- FeSi2 [P4/mmm], +2% uniaxial strain along [001]: vdW-DF3-opt1 lowest optical phonon at the zone centre (negative if imaginary) 221.5 cm⁻¹
- PtNi2Cu3 [No. 187]: LDA (VWN) density of states within about 0.2 eV of the Fermi level 0.767 states/eV per atom
- InGaPAs [No. 156], +1.6% biaxial strain in (10-10), no Poisson relaxation: PET-OMAD-S (machine-learned potential) lowest optical phonon at the zone centre (negative if imaginary) 32.63 cm⁻¹
- Sr3Sc4O9 [No. 166]: DFT (LDA) energy of formation -3.8 eV/atom
- Rb2TeCl4I2 [No. 87], fixed Cs2TeCl4I2 cell: DFT-PBEsol (remark: without LO-TO splitting) top optical phonon 256 cm-1
- La2NiSi [No. 160]: DFT-PBEsol volume 21 Å³/atom
- Y2O3 (yttria) [No. 194]: MACE-MPA-0 (machine-learned potential) volume 16 Å³/atom; vs measured: Y2O3 (Ia-3): volume = 14.89 Å³/atom (diffraction)
- Ba3GeO5 [No. 215]: DFT-PBEsol energy of formation -2.5 eV/atom
- BaInAs [No. 156]: DFT-r2SCAN density 5.474 g/cm³, mean distance to the nearest neighbour 2.990 Å, lattice constant a 4.487 Å, lattice constant c 5.690 Å, mean distance from the As site to its 3 nearest neighbours 2.858 Å
- Ca3AlAsO3 [No. 194]: DFT-PBEsol (remark: doubtful) mean electronic relative permittivity 6.479, long-wavelength refractive index (mean over directions) 2.546
- K2CdGeS4 [No. 82]: MACE-MPA-0 (machine-learned potential) energy of formation -0.9 eV/atom
- Ba2AuP [No. 225], under biaxial strain of +1.5% in the (111) plane: DFT-PBEsol theoretical band gap 0.6 eV
- ZrTiSe2Te2 [P3m1]: optB88-vdW lowest optical phonon at the zone centre (negative if imaginary) 17.74 cm⁻¹
- Y3PtGa3Si2 [No. 189]: SevenNet-0 (machine-learned potential) (remark: without LO-TO splitting) top optical phonon 236 cm-1
- CaZrPt2 [P4/mmm]: optB88-vdW energy of formation -1.1 eV/atom
- BaAs2Sb [No. 12]: PET-OMAD-S (machine-learned potential) (remark: without LO-TO splitting) top optical phonon 224 cm-1
- Mn2B (dimanganese boride) [No. 140]: PET-OMat-S (machine-learned potential) volume 9 Å³/atom; vs measured: volume = 9.29 Å³/atom (diffraction)
- HfZrSnTe6 [No. 156]: DFT-HSE06 (remark: doubtful: it includes the strain energy of another functional's geometry) energy of formation -0.7 eV/atom
- ZrMoCN [No. 157]: PBEsol+DMFT largest lasting moment of a d shell in the paramagnet 0.188 μB, largest instantaneous moment of a d shell 1.753 μB, mass enhancement of the quasiparticles 1.070
- HgGaAlTe2SSe [P1]: DFT-PBEsol mean electron mass 0.17 m_e
- Hg3CdS2Se2 [No. 35]: PET-OMAD-S (machine-learned potential) (remark: without LO-TO splitting) top optical phonon 258 cm-1
- Pb2MgSn3Se6 [C2/m]: DFT-PBEsol lowest optical phonon at the zone centre (negative if imaginary) 35.02 cm⁻¹
- Cs2RbBr3 [No. 164]: DFT-r2SCAN mean electron mass 0.39 m_e
- Cu2CdSiSe3Te [Cm]: DFT-PBEsol bulk modulus 66 GPa